DFT results

The (11-20) surface of HfWN2 in P-6m2 (8.8 Å film) was studied in LDA, where its work function Φ equals 4.45 eV. the pyrite palladium diselenide(100) surface (slab thickness = 15.8 Å) was studied in PW91, where its work function Φ equals 4.88 eV. As measured, PdSe2 (puckered pentagonal layered, Pbca) has a work function of 4.88 eV (film, 20 layers, Kelvin probe force microscopy). Within PBEsol, a two-dimensional structure of NbWTeS3 (remark: doubtful) is found to have a work function Φ of 4.86 eV. Within PBE, the NbCu(11-20) surface in P6_3/mmc (slab thickness = 6.0 Å) is found to have a work function Φ of 3.94 eV. the ScVB2(100) surface in Pmn2_1 (slab thickness = 4.6 Å) was studied in PBEsol, where its work function Φ equals 3.57 eV. Within PBEsol, the (110) surface of MnS in Fm-3m (5.1 Å film) is found to have a work function Φ of 3.99 eV. Within PBEsol, a (110) surface slab of NiPd (thickness ≈ 8 Å, indexed as {100} in the underlying cubic cell, Co substituted for the outermost Ni) is found to have a work function Φ of 5.00 eV. the Cu3Au-type TiZn3(111) surface (slab thickness = 11.1 Å) was studied in optB86b-vdW, where its work function Φ equals 4.02 eV. the ZrSi2-type hafnium digermanide(010) surface (slab thickness = 7.4 Å) was studied in PBEsol, where its work function Φ equals 4.22 eV. A (010) film of TaW (about 9 Å thick ({110} on the underlying cubic axes), with Nb for the outermost Ta) was studied in PW91, where its work function Φ equals 4.66 eV. the MnP-type palladium monogermanide(010) surface (slab thickness = 7.1 Å) was studied in PBE, where its work function Φ equals 4.41 eV. A (100) film of AlSb (about 14 Å thick, with Bi for the outermost Sb) was studied in LDA, where its work function Φ equals 4.36 eV. Within BLYP, the B2 RuTi(110) surface (slab thickness = 6.5 Å) is found to have a work function Φ of 4.24 eV. Within PBEsol, a (001) surface slab of thorium mononitride (~13 Å thick) (remark: doubtful) is found to have a work function Φ of 1.75 eV. Within r2SCAN, the RhPb2(101) surface in I4/mcm (slab thickness = 4.5 Å) is found to have a work function Φ of 4.11 eV. Within PBE, the (11-20) surface of La2Au2SnAs in P-6m2 (4.7 Å film) is found to have a work function Φ of 3.94 eV. the CoAuSi2(100) surface in Pmn2_1 (slab thickness = 7.0 Å) was studied in PBEsol, where its work function Φ equals 4.83 eV. the CoAg(11-20) surface in P-6m2 (slab thickness = 5.4 Å) was studied in PBE, where its work function Φ equals 4.25 eV. A two-dimensional structure of niobium diselenide in P6_3/mmc (3-layer-thick film) was studied in PBE+D3(BJ), where its work function Φ equals 4.99 eV. Within LDA, the (001) surface of Ni3Sn2Sb2 in C2/m (5.0 Å film) is found to have a work function Φ of 4.71 eV. Within PW91, a (10-10) surface slab of TiMoN2 (roughly 7 Å in thickness, outermost N sites occupied by As) is found to have a work function Φ of 4.87 eV. A (001) surface slab of thorium digermanide (~10 Å thick) was studied in HSEsol (remark: doubtful: this k-mesh is coarse for a metal), where its work function Φ equals 3.65 eV. A (10-10) film of TaN (about 8 Å thick, with W for the outermost Ta) was studied in PBE, where its work function Φ equals 4.48 eV. Within LDA, a (0001) surface slab of antimony (roughly 15 Å in thickness, outermost Sb sites occupied by As) is found to have a work function Φ of 5.03 eV. Within PBEsol, a (100) film of Pt2GeSi (about 7 Å thick (on the ordered crystal's own axes), with Pb for the outermost Ge) is found to have a work function Φ of 4.48 eV. The (001) surface of PdSn in Pnma (12.6 Å film) was studied in PBEsol, where its work function Φ equals 4.26 eV. Within PW91, the Co3Ag(100) surface in I4/mmm (slab thickness = 5.5 Å) is found to have a work function Φ of 4.29 eV. the copper(110) surface (slab thickness = 6.3 Å) was studied in LDA, where its work function Φ equals 4.42 eV. Measurements on it find a work function of 4.7 eV (fcc, (110) face). Within PBEsol, the α-zirconium monosilicide(010) surface (slab thickness = 3.8 Å) is found to have a work function Φ of 3.94 eV. A two-dimensional structure of black arsenic (3-layer-thick film) was studied in rev-vdW-DF2, where its work function Φ equals 4.46 eV. In experiments on As (R-3m), the work function is 3.75 eV (flagged relatively uncertain, photoemission). The (100) surface of HfNiSi2 in Pmn21 (5.7 Å film) was studied in r2SCAN, where its work function Φ equals 4.27 eV. Within PBEsol, a two-dimensional structure of iron selenide in P4/nmm (2-layer-thick film) (remark: doubtful) is found to have a work function Φ of 4.40 eV. In the lab, FeSe (P4/nmm) shows a work function of 5.05 eV (on the (001) face, by laser photoemission, on a cleaved crystal).